rVV10 run on VTi₂Se₆ (R3̄) finished: N(E) within ~0.2 eV of EF = 0.532 states/eV per atom, spin polarisation of the electronic states near the Fermi level = 66.38 %, shear modulus (VRH average) = 22.80 GPa, E_VRH = 57.61 GPa, C11 = 106.0 GPa, C12 = 27.91 GPa
DFT-r2SCAN run on TiCo₂In (Fm3̄m) (remark: doubtful) finished: N(E) within ~0.2 eV of EF = 0.502 states/eV per atom, average band velocity magnitude at EF = 3.518 10⁵ m/s, spin polarisation of the electronic states near the Fermi level = 14.79 %, maximum spin magnetic moment on a single atom = 1.012 μ_B
mBEEF run on W₃Cu₂ (I4/mmm) finished: N(E) within ~0.2 eV of EF = 0.660 states/eV per atom
DFT-PBEsol run on Cu5As (Cmmm), on the lattice of Fe5As finished: N(E) within ~0.2 eV of EF = 0.277 states/eV per atom
DFT (LDA) run on Sc₃HfCu₂ (P4/mmm) finished: N(E) within ~0.2 eV of EF = 0.898 states/eV per atom
DFT-HSE06 run on MnOsAl (P4/nmm), uniaxial strain ε = -1% along [100] finished: N(E) within ~0.2 eV of EF = 0.455 states/eV per atom, ΔE vs. the undeformed cell = 1.083 meV per atom, uniaxial stress (+ tensile, − compressive) = -3.240 GPa
LAK run on TaAs₂ (P6₂22), external pressure of 10 GPa finished: N(E) within ~0.2 eV of EF = 0.469 states/eV per atom
BEEF-vdW run on Ta₄Mn (I4/m) finished: N(E) within ~0.2 eV of EF = 0.854 states/eV per atom
DFT-r2SCAN run on Ag₄Pt₂GaGe (P6̄m2) finished: N(E) within ~0.2 eV of EF = 0.410 states/eV per atom
DFT-PBEsol run on Ti₂NiPdGa₂ (P6̄m2), external pressure of 12 GPa finished: N(E) within ~0.2 eV of EF = 0.624 states/eV per atom
DFT (LDA) run on RbAuS (P6̄m2), using the RbAgS cell parameters finished: N(E) within ~0.2 eV of EF = 0.062 states/eV per atom
DFT-PBEsol run on TiNi₄Al₅ (P4/mmm), using the CoNi₄Al₅ cell parameters finished: N(E) within ~0.2 eV of EF = 0.451 states/eV per atom
r²SCAN+SOC run on RuRh (Pmmn) finished: N(E) within ~0.2 eV of EF = 1.010 states/eV per atom, average band velocity magnitude at EF = 4.977 10⁵ m/s
DFT (LDA) run on YBaCuFeO₅ (P4mm) (remark: not the ground state) finished: N(E) within ~0.2 eV of EF = 0.280 states/eV per atom, spin polarisation of the electronic states near the Fermi level = -20.09 %, maximum spin magnetic moment on a single atom = 3.418 μ_B
WC run on Y₃MoRu₄ (P4/mmm) finished: N(E) within ~0.2 eV of EF = 0.622 states/eV per atom
DFT-r2SCAN run on Ru₇Pt (Fmm2) finished: N(E) within ~0.2 eV of EF = 0.842 states/eV per atom
SCAN+rVV10 run on NbMn (Pm3̄m) finished: N(E) within ~0.2 eV of EF = 0.296 states/eV per atom, average band velocity magnitude at EF = 7.270 10⁵ m/s
DFT (LDA) run on WPd3 (I4/mmm) finished: N(E) within ~0.2 eV of EF = 0.671 states/eV per atom, average band velocity magnitude at EF = 3.869 10⁵ m/s
DFT-PBEsol run on Fe3Ge (Fm-3m) finished: N(E) within ~0.2 eV of EF = 0.760 states/eV per atom, average band velocity magnitude at EF = 2.700 10⁵ m/s, spin polarisation of the electronic states near the Fermi level = -19.05 %, maximum spin magnetic moment on a single atom = 2.564 μ_B [expt.: Fe3Ge (Pm-3m): ordered moment = 2.2 μB (for Fe, magnetization and Mossbauer spectroscopy)]
DFT-PBEsol run on Nb₃Ta₂Mo (Amm2) finished: N(E) within ~0.2 eV of EF = 1.154 states/eV per atom, shear modulus (VRH average) = 47.19 GPa, E_VRH = 131.5 GPa, Drude plasma energy ħω_p averaged over directions = 7.355 eV, direction-averaged ρλ = 5.392 10⁻¹⁶ Ω m², Poisson's ratio (Voigt–Reuss–Hill average) = 0.393
LDA (VWN) run on HfMoS3Te (P3m1), at 0.5 GPa finished: N(E) within ~0.2 eV of EF = 0.614 states/eV per atom
DFT-PBEsol run on Ti2MoC (C2/m), on the lattice of Ti2NbC finished: N(E) within ~0.2 eV of EF = 0.964 states/eV per atom, average band velocity magnitude at EF = 2.856 10⁵ m/s, Drude plasma energy ħω_p averaged over directions = 4.418 eV, direction-averaged ρλ = 8.185 10⁻¹⁶ Ω m²
TPSS run on Ta₂CrIr (P4/mmm), external pressure of 8 GPa finished: N(E) within ~0.2 eV of EF = 0.653 states/eV per atom, average band velocity magnitude at EF = 3.947 10⁵ m/s
optB88-vdW run on HfZr₂Ru₃ (P4/mmm) finished: N(E) within ~0.2 eV of EF = 0.309 states/eV per atom
DFT-r2SCAN run on Au₂Al (Cmc2₁) finished: N(E) within ~0.2 eV of EF = 0.259 states/eV per atom, Drude plasma energy ħω_p averaged over directions = 6.763 eV, direction-averaged ρλ = 11.83 10⁻¹⁶ Ω m²
DFT-r2SCAN run on Ti₄Mn (I4/m) finished: N(E) within ~0.2 eV of EF = 1.114 states/eV per atom
TM run on Hf₄AlC₂Te (P6̄m2) finished: N(E) within ~0.2 eV of EF = 0.203 states/eV per atom
DFT (LDA) run on Hf₃SiC (Pm3̄m) finished: N(E) within ~0.2 eV of EF = 0.689 states/eV per atom
LAK run on V₃Ru (Pm3̄n) (remark: doubtful: the average over energy may be far from the value at the Fermi level itself, and can even change the other way) finished: N(E) within ~0.2 eV of EF = 0.790 states/eV per atom
HISS run on Mg₆Pd₂Al (P3̄m1) finished: N(E) within ~0.2 eV of EF = 0.223 states/eV per atom
DFT-HSE06 run on MgTiPdIn (F4̄3m) finished: N(E) within ~0.2 eV of EF = 0.405 states/eV per atom, average band velocity magnitude at EF = 5.076 10⁵ m/s, shear modulus (VRH average) = 29.78 GPa, E_VRH = 81.50 GPa, C11 = 117.7 GPa, C12 = 95.95 GPa
DFT (LDA) run on SrRhGa₃ (I4mm) finished: N(E) within ~0.2 eV of EF = 0.510 states/eV per atom